Calculated properties

trigonal ordered GaTe0.125Se0.875 (space group P3m1, no. 156), -1.6% (0001) biaxial strain by PBE+D3(BJ) → lattice strain perpendicular to the (0001) planes 0.955 %
orthorhombic ordered Sn0.125Ge0.875 (space group Amm2, no. 38), +2% [100] uniaxial strain by optB88-vdW → mean atomic volume 26.3 A^3/atom
tetragonal BaO6SrTi2 (space group P4/mmm, no. 123), +2.4% (100) biaxial strain, out-of-plane dimension fixed by revPBE (remark: doubtful) → harmonic average of the effective mass of holes over crystal directions 1.259 mₑ
trigonal CrHfN3Nb (space group P3m1, no. 156), +2% [0001] uniaxial strain by SevenNet-l3i5 (machine-learned potential) → strain energy per atom 1.319 meV/atom, uniaxial stress (+ tensile, − compressive) 2.058 GPa
trigonal CdHgTe3Zn (space group P3m1, no. 156), [11-20] axis strained by +1.6%, remaining dimensions unchanged by DFT (PBE) → average nearest-neighbor distance 2.782 Å, shortest Te nearest-neighbour distance 2.683 Å, longest Te bond length in the first coordination shell 2.876 Å
orthorhombic ordered Sn0.75Ge0.25O2 (space group Immm, no. 71), -0.75% [010] uniaxial strain by PET-MAD-S 1.6 (machine-learned potential) → strain energy per atom 0.672 meV/atom, uniaxial stress (+ tensile, − compressive) -2.591 GPa
trigonal ordered Ge0.75Si0.25 (space group P3m1, no. 156) by DFT (PBEsol) → lattice constant a 3.960 Å, cell parameter along the c axis 6.527 Å, density ρ 4.609 g/cm³, average nearest-neighbor distance 2.423 Å, shortest Ge nearest-neighbour distance 2.417 Å, longest Ge bond length in the first coordination shell 2.469 Å
cubic Ag (space group Fm-3m, no. 225) by WC → mean atomic volume 16.8 A^3/atom; vs experiment: volume = 16.87 Å³/atom (diffraction)
CoFe (space group Cmmm), +1.5% uniaxial strain along [001] by MEAM (force field) → strain energy per atom 1.785 meV/atom, uniaxial stress (+ tensile, − compressive) 3.372 GPa
orthorhombic AuCuTe (space group Cmcm, no. 63) by DFT (PBEsol) → average DOS within approximately ±0.2 eV of the Fermi level 0.270 states/eV per atom
monoclinic MoSe8TiZr2 (space group P2/m, no. 10) by rev-vdW-DF2 → lattice constant a 6.209 Å, lattice constant b 3.583 Å, cell parameter along the c axis 12.22 Å, density ρ 5.853 g/cm³, average nearest-neighbor distance 2.598 Å, lattice parameter β (conventional cell) 90.05 degrees
Ag3In3SnSb (space group Pmm2), -2.4% uniaxial strain along [010] by DFT (PBEsol) → mean atomic volume 22.9 A^3/atom
h-BN (space group P63/mmc), -2.4% uniaxial strain along [0001] by PBE0@PBE → calculated direct band gap 5.394 eV; vs experiment: BN (hexagonal (layered), P63/mmc): smallest direct gap = 6.42 eV (film, 300 K, photocurrent excitation spectroscopy)
tetragonal LiPS4Zn (space group I-4, no. 82), P = 0.5 GPa by PET-OMat-S (machine-learned potential) → min. optical phonon freq. at Γ (imag. as negative) 83.73 cm^-1
tetragonal CrO6W (space group P4/mmm, no. 123), P = 6 GPa by DFT (PBEsol) → lattice constant a 3.695 Å, cell parameter along the c axis 7.309 Å, density ρ 5.522 g/cm³, average nearest-neighbor distance 1.817 Å, shortest W nearest-neighbour distance 1.847 Å, longest W bond length in the first coordination shell 1.887 Å
coesite (O2Si) (space group C2/c, no. 15), -3% (001) biaxial strain by HSE06@PBE → calculated band-gap energy 7.81 eV; vs experiment: unstrained O2Si (quartz, P3121): band gap = 9.3 eV (single crystal, 298 K, indirect)